r2SCAN predicts that IrZr$_{3}$ (No. 121) has a max. atomic moment of 0.14 μ_B, a magnetic polarization J of 0.03 T, an unsigned degree of spin polarisation at E$_{F}$ of 8 % and a lowest energy among non-FM spin configurations, referenced to FM of 5 meV per magnetic atom.
r2SCAN+U+rVV10 predicts that the (100) facet of Cr$_{2}$MgO$_{4}$ (No. 227) has an E$_{surf}$ of 1.8 J/m^2.
r2SCAN+rVV10 gives the (111) facet of Al$_{2}$MgSc (No. 123) a WF of 4.0 eV.
Experiment gives Bi2Se2Te (alloy, R-3m) a band gap of 0.25 eV (ARPES at 10-80 K). HSE06 predicts that tetradymite-type Bi$_{2}$Se$_{2}$Te (remark: without spin-orbit coupling) has a computed E$_{gap}$ of 1.1 eV.
r2SCAN gives a neutral vacant Zn site in Pt$_{2}$Sr$_{5}$Zn$_{5}$ (No. 63) a change in total supercell magnetisation on introducing a vacancy of 0.00 μ_B.
r2SCAN predicts that Br$_{4}$Cs$_{2}$Sr (No. 139) has a volume of 46 Å3/atom.
r2SCAN predicts that Hf$_{4}$N$_{6}$Pr (No. 63) (remark: 4f moments left out) has a net magnetization of 0.0 μB/atom.
r2SCAN+rVV10 predicts that CuScTe$_{2}$ (No. 12) has a volume of 25 Å3/atom.